Simulation summary

Ag3Bi2SbS6 (space group P-3m1) by SevenNet-l3i5 (machine-learned potential) -> energy of formation -0.20 eV/atom
WMoS2Te2 (space group P-6m2), under 6 GPa by MACE-MPA-0+D3(BJ) (machine-learned potential) -> volume 18.9 Å³/atom
cesium zinc chloride Cs4ZnCl6 (space group Im-3m), uniaxial strain ε = -1.5% along [001] by GGA-PBEsol -> computed band gap 3.91 eV
zinc-blende HfC by GGA-PBE -> volume 16.1 Å³/atom
C3Si (space group P-4m2), +1% biaxial strain in the (001) plane by GGA-PBEsol -> static permittivity 8.8
PbZnSb4O12 (space group P-31m) by SevenNet-l3i5 (machine-learned potential) -> bulk modulus 101 GPa
ScInO3 (space group R-3), +0.5% biaxial strain in the (0001) plane by GGA-PBEsol -> strain normal to the (0001) plane -0.404 %
Zr3Se4S2, ultrathin sheet by HSE06@PBE -> electron affinity 4.74 eV
marcasite-type NiSb2, (001)-plane biaxial strain: +2.4%, cell clamped out of plane by SCAN -> computed band gap 0.00 eV
rubidium silver indium bromide RbAgIn2Br8 (space group P-1), under 4 GPa by r²SCAN -> lattice constant a 6.723 Å, lattice constant b 7.133 Å, lattice constant c 7.072 Å, density 5.290 g/cm³, mean distance to the nearest neighbour 2.664 Å, shortest distance from In to its first shell of neighbours 2.530 Å
barium scandium tantalum oxide Ba2ScTaO6 (space group Pmm2) by DFT-LDA (remark: doubtful: it includes the strain energy of another functional's geometry) -> energy of formation -3.51 eV/atom
silver chromium selenide AgCrSe2 (space group R3m), (0001) plane strained biaxially by +0.5% by GGA-PBE -> strain normal to the (0001) plane -0.403 %
4H-Cu (space group P63/mmc) by EAM (force field) -> volume 11.8 Å³/atom; vs experiment: Cu (Fm-3m): volume = 11.81 Å³/atom (diffraction)
Ti2NbC2N (space group I4mm) by WC (remark: doubtful: it includes the strain energy of another functional's geometry) -> energy of formation -1.27 eV/atom
magnesium cadmium zinc oxide Mg2CdZn5O8 (space group Cm), (001) plane strained biaxially by -1% by MACE-MPA-0 (machine-learned potential) -> volume 12.7 Å³/atom
calcium bismuth tantalum oxide Ca2BiTaO6 (space group I4/m) by DFT-LDA -> computed smallest direct gap 2.341 eV
double perovskite Sr2MgWO6 (space group I4/m), (001)-plane biaxial strain: -3.6%, cell clamped out of plane by DFT-LDA -> computed band gap 3.06 eV; vs experiment: unstrained Sr2MgWO6 (I4/m): optical gap = 3.6 eV (at room temperature, from the onset of optical absorption)
Ti2Se3Te (space group P3m1) by r2SCAN+rVV10 -> density of states at the Fermi level 0.393 states/eV per atom
zirconium tin selenide ZrSnSe4 (space group P-3m1), (0001) plane strained biaxially by +2.4% by HSE06@PBE -> computed smallest direct gap 1.514 eV
zinc-blende HgTe by PET-OMat-S (machine-learned potential) -> elastic Debye temperature 154.1 K; vs experiment: Debye temperature = 142.8 K (from elastic constants, limit T to 0 K)
Ti3Nb3Al2C4 (space group P3m1) by PET-MAD-S 1.6 (machine-learned potential) -> shear modulus (Hill average) 134.0 GPa, Young's modulus (Hill average) 322.1 GPa, elastic constant C11 359.8 GPa, elastic constant C12 94.85 GPa, elastic constant C13 103.9 GPa, elastic constant C33 299.6 GPa
lanthanum lutetium oxide LaLuO3 (space group P3m1) by HSE06@PBE -> computed smallest direct gap 6.069 eV; vs experiment: LaLuO3 (perovskite, Pnma): optical gap = 5.6 eV
potassium chromium hydride KCrH3 (space group Pm-3m) by DFT-LDA (remark: doubtful) -> density of states within about 0.2 eV of the Fermi level 0.142 states/eV per atom, spin polarisation near the Fermi level 57.11 %
Ta3MoSe6 (space group R3) by PET-OMAD-S (machine-learned potential) -> volume 19.5 Å³/atom